According to r2SCAN meta-GGA, Hg2SnGeP4 (I-4) has a volume of 23.9 Å³/atom.
According to DFT (PBEsol), La2IrNi2 (Immm, #71) has a lowest optical phonon at the zone centre (negative if imaginary) of 87.25 cm⁻¹, an electron-phonon coupling constant λ of 0.878 and an electrons' mean free path at 300 K of 2.371 nm.
According to PET-MAD-S 1.6 (machine-learned potential), AlB2-type titanium diboride has an energy of formation of -1.12 eV/atom. When TiB2 (P6/mmm) is measured, the formation enthalpy is -323.9 kJ/mol.
At the HSE06 hybrid DFT level, Al2BP3 (I-4m2, #119) shows a calculated smallest direct gap of 1.838 eV.
According to r2SCAN meta-GGA, YGeS (P4/nmm) has a volume of 20.9 Å³/atom.
At the r2SCAN+rVV10 level, BaRa3Pd2O6 (C2, #5) shows a volume of 18.3 Å³/atom.
At the M05-2X level, Zn6S3SeTe2 (P3m1) shows a calculated band gap of 3.62 eV.
At the DFT-LDA level, SnSiSe3 (P2_1/c, #14) (remark: doubtful: it includes the strain energy of another functional's geometry) shows an energy of formation of -0.39 eV/atom.
At the r2SCAN+rVV10 level, InGaPSb (R3m) (+3.6% uniaxial strain along [0001]) shows a density of states within about 0.2 eV of the Fermi level of 0.077 states/eV per atom, an energy relative to the unstrained cell of 11.47 meV/atom and a uniaxial stress, positive in tension of 3.690 GPa.
According to SevenNet-l3i5 (machine-learned potential), K3NaAg2Te3 (Amm2, #38) has a volume of 30.9 Å³/atom.
At the PBEsol+D3(BJ) level, Al4Pb (I4/m) shows a density of states within about 0.2 eV of the Fermi level of 0.442 states/eV per atom.
According to PBEsol+DMFT, L21 NbNi2Ga has a largest lasting moment of a d shell in the paramagnet of 0.068 μB, a largest instantaneous moment of a d shell of 1.718 μB and a mass enhancement of the quasiparticles of 1.275.
According to PET-MAD-S 1.6 (machine-learned potential), LiZrCu4 (F-43m, #216) (+1.5% shear strain between [110] and [001]) has a lowest optical phonon at the zone centre (negative if imaginary) of 119.7 cm⁻¹.
At the HSE06 hybrid DFT level, SrTi2C2 (I4/mmm, #139) (on the lattice of SrMn2C2) shows a lowest optical phonon at the zone centre (negative if imaginary) of 102.1 cm⁻¹.
At the r2SCAN meta-GGA level, Sc5GaN6 (P2/m, #10) shows an energy of formation of -1.83 eV/atom.
According to MS0, Mg2Sc3Ag (P4/mmm, #123) has a density of states within about 0.2 eV of the Fermi level of 0.817 states/eV per atom.